First-principles data

When cubic antiperovskite Sr3SnO (biaxially strained by -2.4% in the (001) plane) is calculated with DFT (PBEsol) (remark: without LO-TO splitting), the top zone-centre optical mode is 289 cm^-1.
When Y2ZnGa3Al4 (P-4m2, No. 115) is calculated with r2SCAN+SOC, the ΔHf is -0.40 eV per atom.
When Y2BiO2 (I4/mmm, No. 139) is calculated with HISS, the lowest optical phonon frequency at Γ (imaginary shown as negative) is 58.49 cm^-1.
When MgScPtAu (F-43m, No. 216) (constrained to the MgScPtCu lattice) is calculated with r2SCAN meta-GGA, the calculated bandgap energy is 0.00 eV.
When Hg2Zn3S2Te3 (Imm2, No. 44) is calculated with r2SCAN meta-GGA (remark: doubtful: the gap is so narrow that the bands may be inverted), the direction-averaged hole mass mh (harmonic mean) is 0.126 m₀.
When NbTi2InB (P4/mmm, No. 123) is calculated with DFT (PBEsol), the bulk modulus B is 148 GPa.
When CrRu2Pb (R-3m, No. 166) is calculated with optB86b-vdW, the magnetic moment is 0.00 μB per atom.
When Lu2BiSbO6 (R3, No. 146) (biaxially strained by +1% in the (0001) plane) is calculated with r2SCAN meta-GGA (remark: doubtful), the strain energy Es is 1.630 meV/atom and the average in-plane stress (σxx + σyy)/2 (tensile > 0) is 1.796 GPa.
When YAu4Ag2 (I4/mmm, No. 139) is calculated with r2SCAN meta-GGA, the mass density is 13.40 g/cm^3, the avg. NN distance rNN is 2.804 angstrom, the unit-cell edge length a is 7.115 angstrom, the c-axis length is 5.350 angstrom and the mean Y-site bond distance (CN = 12) is 3.236 angstrom.
We ran PET-MAD-S 1.6+D3(BJ) (machine-learned potential) on MgZnHgCl6 (Cm) and found that its cell volume per atom is 23.0 Å³ per atom.
When YTiIrZn (F-43m, No. 216) is calculated with MACE-MPA-0 (machine-learned potential) (remark: doubtful: the cell is unstable against strain in DFT), the C11 is 153.8 GPa, the C12 is 92.62 GPa and the C44 is -2412 GPa.
We ran r2SCAN+D3(BJ) on CsRb2KH4 (Cmmm) and found that its calculated bandgap energy is 2.88 eV.
We ran r2SCAN meta-GGA on HfSnO4 (P21/m, No. 11) and found that its ΔHf is -2.81 eV per atom.
We ran DFT (PBEsol) on orthorhombic Ag3Sn and found that its unit-cell edge length a is 4.774 angstrom, its cell length b is 5.944 angstrom, its c-axis length is 5.120 angstrom, its mass density is 10.11 g/cm^3 and its avg. NN distance rNN is 2.920 angstrom. In experiments on it, a = 4.78, b = 5.968, c = 5.184 Å (diffraction, on the paper's own axes) and the density is 9.83 g/cm³ (aged filings).
When TeS2 (C2, No. 5) (+6.75% [001]/[010] shear strain) is calculated with HSE06+D3, the calculated bandgap energy is 2.09 eV.
When monoclinic AlNbO4 (biaxially strained by -1% in the (001) plane) is calculated with DFT (PBEsol), the lowest optical phonon frequency at Γ (imaginary shown as negative) is 125.2 cm^-1, the direction-averaged optical dielectric constant is 4.181 and the static refractive index n(0) averaged over directions is 2.045.
When wurtzite CdS (P63mc) is calculated with vdW-DF3-opt2, the calculated bandgap energy is 1.00 eV. In the lab, it shows a band gap of 2.5 eV (wurtzite).
We ran HSE06 hybrid DFT on Hf2VMoGa2 (P-4m2, No. 115) and found that its calculated bandgap energy is 0.00 eV.
We ran PET-OMat-S (machine-learned potential) on YCuBC (P4/nmm, No. 129) and found that its cell volume per atom is 12.6 Å³ per atom.
When GeSe2 (I41/amd, No. 141) is calculated with DFT-LDA, the lowest optical phonon frequency at Γ (imaginary shown as negative) is 31.98 cm^-1.
When Ni2CuIn4 (I4/mmm, No. 139) is calculated with SevenNet-l3i5 (machine-learned potential), the cell volume per atom is 18.0 Å³ per atom.
When BaCdSnO4 (Pmc21, No. 26) is calculated with HSE06 hybrid DFT (remark: doubtful: it includes the strain energy of another functional's geometry), the ΔHf is -1.79 eV per atom.
We ran PET-OMAD-S (machine-learned potential) on C5Si3 (Amm2) and found that its ΔHf is 0.72 eV per atom.
When LiScNiSi (F-43m, No. 216) is calculated with r2SCAN meta-GGA, the lowest optical phonon frequency at Γ (imaginary shown as negative) is 211.2 cm^-1 and the Δn (ne − no) is 0.000.